CrCoB₃ (Cmcm, No. 63) by r2SCAN → V/N 7.7 Å^3/atom
Ag₃GeTe₄ (Pm3̄m, No. 221) by r2SCAN+rVV10 → V/N 24.6 Å^3/atom
Rb₂TaNiS₄ (C2/c, No. 15) by r2SCAN+rVV10 → V/N 27.2 Å^3/atom
RhPt2Bi4 (C2/m) by r2SCAN → V/N 24.2 Å^3/atom
GaAlTeO6 (P42nm) by r2SCAN+rVV10 → V/N 9.9 Å^3/atom
Ta4NbRe3 (Pmmm) by r2SCAN → V/N 16.6 Å^3/atom
GdCoAl5 (Cmcm) by r2SCAN+rVV10 → V/N 18.5 Å^3/atom
Na₂Pd₃O₄ (Immm, No. 71) by r2SCAN+rVV10 → V/N 12.0 Å^3/atom
TeSeO₄ (Ima2, No. 46) by r2SCANh → V/N 15.7 Å^3/atom; vs measured: TeSeO4 (P1): volume = 15.14 Å³/atom (diffraction)
Mg7Zn16GeS24 (Pm) by r2SCANh → V/N 20.8 Å^3/atom
ErPd₃Zn₂ (P3̄m1, No. 164) by r2SCAN → V/N 16.0 Å^3/atom
Mn₃Ge₅Br₁₆ (Cm, No. 8) by r2SCAN → V/N 31.6 Å^3/atom
La₃ZnAlS₇ (P6₃, No. 173) by r2SCAN → V/N 23.3 Å^3/atom
Ta8Ir (I4/mmm) by r2SCAN → V/N 17.5 Å^3/atom
Rb3Br2Cl (I4/mmm) by r2SCAN+rVV10 → V/N 38.5 Å^3/atom
chalcopyrite copper indium telluride by r2SCAN → V/N 30.3 Å^3/atom; vs measured: volume = 29.33 Å³/atom (diffraction)